First-principles data

According to SevenNet-l3i5 (machine-learned potential), Ga2AlSb3 (space group P3m1) has a volume of 29.8 Å3/atom.

At the MACE-MPA-0 (machine-learned potential) level, tetragonal Sr₂SnTiO₆ (space group I4/m, tetragonal) shows a volume of 12.9 Å3/atom.

At the DFT (LDA) level, monoclinic Pb₄ICl₇ (space group Pm, monoclinic) shows a volume of 25.4 Å3/atom.

According to DFT-PBE, orthorhombic Pb₂SnS₂Te (space group Immm, orthorhombic) has a volume of 28.9 Å3/atom.

According to optB88-vdW, Ni2PdSn (space group Fm-3m) has a volume of 14.4 Å3/atom.

At the PET-MAD-S 1.6 (machine-learned potential) level, monoclinic Ge₂Sn₃SiN₈ (space group Pm, monoclinic) ((100) plane strained biaxially by -1.5%) shows a volume of 13.9 Å3/atom.

At the PET-OMat-S (machine-learned potential) level, IrCo2Ni (space group Pmm2) shows a volume of 11.9 Å3/atom.

According to MACE-MPA-0 (machine-learned potential), orthorhombic Pb₃Zr₂TiO₉ (space group Amm2, orthorhombic) ((100) plane strained biaxially by -4.5%) has a volume of 13.7 Å3/atom.

According to DFT-PBEsol, cubic Ni (nickel) (space group Fm3̄m, cubic) has a volume of 10.4 Å3/atom. As measured, it has a volume of 10.94 Å³/atom (293 K, diffraction).

According to DFT-PBE, tetragonal CaSrTi₂O₆ (space group P4/mmm, tetragonal) has a volume of 12.0 Å3/atom.

At the MACE-MPA-0 (machine-learned potential) level, HfZrCN (space group P2/m) (-1.5% uniaxial strain along [001]) shows a volume of 12.2 Å3/atom.

At the r2SCAN+D4 level, trigonal S (sulfur) (space group P3₂21, trigonal) shows a volume of 24.1 Å3/atom. In experiments on S (Fddd), the volume is 25.76 Å³/atom (298 K, diffraction).

At the DFT-PBE level, hexagonal IrCuAl₆ (space group P6̄m2, hexagonal) shows a volume of 15.6 Å3/atom.

According to DFT-PBEsol, Ba3Si6N2O12 (space group P-3) (-1% uniaxial strain along [1-100]) has a volume of 13.6 Å3/atom.

According to MACE-MPA-0 (machine-learned potential), tetragonal Ba₂TiNbO₆ (space group P4/mmm, tetragonal) has a volume of 13.8 Å3/atom.

According to DFT-PBE, ZnGeN2 (space group P3m1) (+2.4% biaxial strain in the (10-10) plane) has a volume of 12.4 Å3/atom. Measurements on unstrained ZnGeN2 (Pna21) find a volume of 11.40 Å³/atom (diffraction).

According to CHGNet 0.3.0 (machine-learned potential), orthorhombic WMo (space group Cmmm, orthorhombic) has a volume of 16.1 Å3/atom.

At the MACE-MPA-0 (machine-learned potential) level, BaCl2 (space group Pnma) (-1.5% biaxial strain in the (100) plane) shows a volume of 30.4 Å3/atom. In experiments on unstrained BaCl2 (Pnma), the volume is 29.24 Å³/atom (diffraction).

According to DFT-PBEsol, tetragonal WNbSi₄ (space group I4₁/amd, tetragonal) has a volume of 13.9 Å3/atom.

At the PET-OMAD-S (machine-learned potential) level, rhombohedral GeSiCSn (space group R3m, rhombohedral) shows a volume of 17.8 Å3/atom.

According to DFT-PBE, rocksalt silver chloride ((111) plane strained biaxially by +2.4%) has a volume of 22.3 Å3/atom. Experimentally, unstrained AgCl (Fm-3m) has a volume of 21.33 Å³/atom (diffraction).

According to MACE-MPA-0 (machine-learned potential), rhombohedral BaGeF₆ (barium hexafluorogermanate) (space group R3̄m, rhombohedral) has a volume of 14.6 Å3/atom. Experiment gives it a volume of 13.63 Å³/atom (diffraction).

According to DFT-PBE, rock-salt SrO (space group Fm-3m) has a volume of 17.5 Å3/atom. When it is measured, the volume is 17.01 Å³/atom (diffraction).

At the DFT-r2SCAN level, In2BN3 (space group P63mc) shows a volume of 12.4 Å3/atom.